Calculated properties

Compound & Space group & System & Theory & Remark & Result & experiment \\
\hline
FePTe3 & #12 & isolated sheet, 2-layer slab & r2SCAN meta-GGA & doubtful & density of states within about 0.2 eV of the Fermi level 0.284 states/eV per atom & - \\
ordered Mg0.75Cd0.25S & #221 & - & DFT (PBE) & doubtful & hole mass (harmonic mean over directions) 0.376 m_e & - \\
AlGaInAs3 & #156 & - & DFT (PBE) & - & lattice constant a 4.162 Å; lattice constant c 10.22 Å; density 4.724 g/cm³; mean distance to the nearest neighbour 2.512 Å; shortest distance between two atoms 2.468 Å & - \\
Ru2Si & #62 & (100) face, 10.5-Å-thick slab & DFT (PBEsol) & - & calculated band gap 0.00 eV & - \\
PbSi3CGe3 & #8 & (010) face, 3.8-Å-thick slab & DFT (PBEsol) & doubtful & density of states within about 0.2 eV of the Fermi level 0.347 states/eV per atom & - \\
In3PSb2 & #119 & (100) face, 4.5-Å-thick slab & PET-OMAD-S (machine-learned potential) & - & surface energy 0.41 J/m2 & - \\
lithium thiogallate (LiGaS2) & #122 & - & SevenNet-0 (machine-learned potential) & - & volume 20.5 Å³/atom & LiGaS2 (Pna21): volume = 20.01 Å³/atom (diffraction) \\
ordered CdS0.5Se0.5 & #156 & (11-20) face, 8.4-Å-thick slab & optB86b-vdW & doubtful: it includes the strain energy of another functional's geometry & surface energy 0.43 J/m2 & - \\